| Formula | Symmetry | Case | Method | Remark | Result | experimental value |
|---|---|---|---|---|---|---|
| Heusler Ni2MgSn | - | (110) face, 8.6 Å film | PBEsol | - | mean distance to the nearest neighbour 2.566 Å; distance between the film's outermost nuclei 6.816 Å; shortest distance between two atoms 2.493 Å | - |
| HfTi2N3 | P2/m | - | PBEsol | - | density of states within about 0.4 eV of the Fermi level 0.412 states/eV per atom | - |
| ZnGeN2 | R3m | - | PBEsol | - | energy of formation -0.1 eV/atom | - |
| ordered Si0.5Ge0.5CO4 | P1 | - | MACE-MPA-0 (machine-learned potential) | - | energy of formation -1.6 eV/atom | - |
| SbSI | Pnma | - | PBE+D3(BJ) | doubtful | hole mass (harmonic mean over directions) 0.584 m_e | - |
| ordered In0.5Ga0.5P | Pm | substitutional Sn impurity at the P site (SnP) (site 4 of 6), 1 in 12 | PBEsol | - | lattice constant a 7.031 Å; lattice constant b 3.979 Å; lattice constant c 9.992 Å; mean distance from the doped site to its 4 nearest neighbours 2.622 Å; change in volume per atom 2.738 % | - |
| CdI2-type SnSe2 | - | nanosheet, 2 layers | PBE+D3 | - | ionization energy 5.9 eV | - |
| TiTaAl4 | Amm2 | (010) surface, 3.9 Å film | PBEsol | - | surface energy 2.0 J/m2 | - |
| ordered Be4CuMg0.5Cd0.5 | P-4m2 | - | r2SCAN | - | density of states within about 0.4 eV of the Fermi level 0.169 states/eV per atom | - |
| AlN | F-43m | neutral Al vacancy, 32-atom cell | LAK | - | net spin moment of the cell 3 μB; largest spin moment on one atom 0.477 μB | - |
| MgAl2Se4 spinel | - | - | r2SCAN | doubtful: it includes the strain energy of another functional's geometry | energy of formation -1.1 eV/atom | - |
| Bi2SeS2 | Pm | nanosheet, 1 layer | PBE+D3(BJ) | doubtful | ionization energy 6.3 eV | - |
| In3ScAl2N6 | P31m | - | r2SCAN | - | lattice constant a 5.869 Å; lattice constant c 5.444 Å | - |
| Ga3AlN4 | Cm | (010) surface, 6.4 Å film | HSE06@PBE | - | calculated smallest direct gap 3.191 eV | Ga3AlN4 (alloy, P63mc): band gap = 3.95 eV (film, 106 nm, 300 K, spectroscopic ellipsometry) |
| CoCu2 | C2/m | (110) face, 7.1 Å film | PET-OMat-S (machine-learned potential) | - | surface energy 2.0 J/m2 | - |
| GaTe | R3m | nanosheet, 2 layers | LDA | - | hole mass (harmonic mean over directions) 1.168 m_e | - |
| InGa2P2As | Cm | (010) face, 6.0 Å film | r2SCAN | - | electron affinity 4.7 eV | - |
| ordered Hf0.5Zr0.5Si | P21/c | (010) face, 13.8 Å film | PBEsol | - | density of states within about 0.2 eV of the Fermi level 0.484 states/eV per atom | - |
| ordered Cs0.75Rb0.25AsO2 | Pm | - | MACE-MPA-0+D3(BJ) (machine-learned potential) | - | volume 22 Å³/atom | - |
| Ge3SSeTe | P3m1 | (11-20) surface, 6.0 Å film | LDA | doubtful: it includes the strain energy of another functional's geometry | surface energy 0.6 J/m2 | - |
| TaMnSi | P31m | As substituting for Si (next to 6 Mn and 3 Ta), 1 in 9 | revPBE | - | density of states within about 0.4 eV of the Fermi level 0.682 states/eV per atom; spin polarisation near the Fermi level 12.19 %; net spin moment of the cell 5.649 μB; largest spin moment on one atom 0.742 μB | - |
| HfMoC | P3m1 | - | RPBE | - | density of states within about 0.4 eV of the Fermi level 0.603 states/eV per atom | - |
| AgAlTe2 | R-3m | (11-20) surface, 6.1 Å film | PBE | - | work function 4.5 eV | - |
| Ba2SrZr2SnO9 | P3m1 | - | PBE | - | density 6.049 g/cm³; mean distance to the nearest neighbour 2.262 Å; lattice constant a 5.937 Å; lattice constant c 7.262 Å; mean distance from Zr to its 6 nearest neighbours 2.103 Å; mean distance from Sn to its 6 nearest neighbours 2.088 Å | - |
| ReAg2Cl6 | R-3 | - | SevenNet-l3i5 (machine-learned potential) | doubtful: it includes the strain energy of another functional's geometry | energy of formation -0.6 eV/atom | - |
| ordered In0.25Ga0.25Al0.5N | Pm | neutral In-on-Ga antisite (InGa), 32-atom cell | BLYP | - | calculated widest gap near the Fermi level 1.716 eV; calculated gap between filled and empty levels 1.716 eV | - |
| CdCl2-type NiCl2 | R-3m | sheet, 3 layers | rev-vdW-DF2 | - | largest spin moment on one atom 1.423 μB | - |
| MoNiCuAl | Pmmm | Ga substituting for Al, 25% Ga | PBE | - | density of states within about 0.4 eV of the Fermi level 0.961 states/eV per atom | - |
| HfCoNiSi2 | I-4m2 | - | SevenNet-0 (machine-learned potential) | - | volume 14 Å³/atom | - |
| Sn2SiGe3 | P3m1 | substitutional Ga impurity at the Sn site (GaSn) (next to 3 Ge and 1 Si), 1 in 8 | r2SCAN | - | density of states within about 0.4 eV of the Fermi level 0.136 states/eV per atom | - |
| orthorhombic PdSi | - | (010) face, 5.2 Å film | revPBE | doubtful: it includes the strain energy of another functional's geometry | surface energy 1.3 J/m2 | - |
| ordered In0.2Al0.8Sb | R3m | - | PBEsol | - | energy of formation -0.1 eV/atom | - |